Ca3SnTa4O14 in R-3m
functional: SevenNet-0 (machine-learned potential)
θD^el: 499.2 K

orthorhombic intermetallic TaW(010) surface in No. 35, film thickness 4.6 Å
functional: DFT-PBEsol
electronic density of states near the Fermi level (within about 0.2 eV): 1.256 states/eV per atom

orthorhombic titanium niobium silicide TiNbSi4(110) surface in No. 22, film thickness 6.2 Å
functional: PET-OMat-S (machine-learned potential)
surface energy σ: 2.27 J/m2

tetragonal sodium platinum hydride Na2PtH4 in No. 139
functional: DFT-PBE
E_f: -0.37 eV atom⁻¹

beta-NaS in P63/mmc, (11-20) surface, 8.9 Å film
functional: DFT-PBE
remark: doubtful: it includes the strain energy of another functional's geometry
surface energy σ: 0.43 J/m2

InGa3Se2S2 in P3m1, neutral In-on-Ga antisite (next to 1 In and 3 S), 32-atom cell, from the pure elements
functional: PBE+D3(BJ)
E_form: 0.15 eV

monoclinic PtSn2S4Se2 in No. 12, atomically thin sheet, 2 monolayers
functional: PBE+D3(BJ)
EA: 5.02 eV

BaSnO3 in I4/mcm
functional: MACE-MPA-0 (machine-learned potential)
average volume per atom: 14.6 Å^3/atom
measured: BaSnO3 (Pm-3m): volume 13.87 Å³/atom (diffraction)